half-Heusler TiPtGe [F-43m, no. 216] by DFT (r2SCAN) -> crystallographic density Dx 9.97 g cm⁻³, signed distance to the hull of all other phases (positive above) -235 meV atom⁻¹, crystal binding energy relative to isolated atoms 5.71 eV atom⁻¹
Ge2SeS [P21/m, no. 11] by hybrid DFT (HSE06) -> computed bandgap energy 0.9 eV [lab value: Ge2SeS (alloy, Pnma): band gap 1.38 eV (polarised absorption and photoreflectance)]
GeSi2O2 [C2, no. 5] by DFT (r2SCAN) -> formation energy -1.8 eV atom⁻¹
Co-Rh-Be compound Co2Rh3Be4 [I4/mmm, no. 139] by DFT (r2SCAN) -> mean atomic volume 10 A^3/atom
yttrium zinc oxide Y2Zn2O5 [Pnma, no. 62] by DFT (r2SCAN) -> computed Eg^dir 2.59 eV
cubic Laves phase LuCo2 [Fd-3m] by DFT (r2SCAN) -> mean atomic volume 15 A^3/atom [lab value: volume 15.06 Å³/atom (diffraction)]
lithium manganese tin oxide Li4Mn3Sn2O9 [P63cm, no. 185] by r2SCAN+U -> net magnetic moment μ 0.0 μB/atom
Mn-Cu-Zn-Ga compound Mn4CuZnGa2 [R-3m, no. 166] by DFT (r2SCAN) -> mean atomic volume 14 A^3/atom
bismuth nickel oxide Bi2NiO6 [P42/mnm, no. 136] by hybrid DFT (HSE06) -> mean atomic volume 12 A^3/atom
Al2SiO5 [P42/mnm], (103) surface by DFT (r2SCAN) -> surface energy 0.9 J/m2
Mn2P (dimanganese phosphide) [Fm-3m, no. 225], (210) face by DFT (r2SCAN) -> surface energy 1.3 J/m2
LiAgFeNbO5 [C2, no. 5] by hybrid DFT (HSE06) -> computed bandgap energy 3.0 eV
lanthanum iron oxide La2Fe3O7 [P21, no. 4] by DFT (r2SCAN) -> mean atomic volume 14 A^3/atom
nickel scandium oxide Ni2Sc2O5 [P21/c, no. 14] by r2SCAN+U -> mean atomic volume 10 A^3/atom
neodymium copper aluminum oxide Nd2CuAlO6 [P21/c, no. 14] by DFT (r2SCAN) -> modulus of rigidity 95 GPa, Young's modulus 241 GPa
Sc-W compound ScW [P4/nmm, no. 129] by DFT (r2SCAN) (remark: the magnetic order is undecided) -> net magnetic moment μ 0.3 μB/atom
Li2CuO2 (lithium cuprate) [C2/m, no. 12] by hybrid DFT (HSE06) -> formation energy -1.5 eV atom⁻¹ [lab value: Li2CuO2 (Immm): formation enthalpy -1.618 eV/atom (powder, 298 K, HCl solution calorimetry at room temperature)]
GeMoO4 [P2/c, no. 13] by DFT (r2SCAN) -> net magnetic moment μ 0.0 μB/atom
Co2Ni [P-3m1], (01-11) surface by r2SCAN+rVV10 -> electron work function 5.1 eV
Cr2O3 [P6322] by the RPA on the spins' coupling (on r2SCAN+U's orbitals) -> RPA energy difference ΔE = E(AFM) − E(FM) -97 meV per magnetic atom
LaCo2Cu3 [P6/mmm] by DFT (r2SCAN) -> B0 114 GPa
LaTh2Sb3Te(021) surface [Cc, no. 9] by r2SCAN+rVV10 -> surface energy 1.0 J/m2
manganese arsenide Mn3As2 [C2/m, no. 12] by r2SCAN+rVV10 -> mean atomic volume 18 A^3/atom
Zn3Fe2SiS8(101) surface [P-4, no. 81] by DFT (r2SCAN) -> surface energy 0.6 J/m2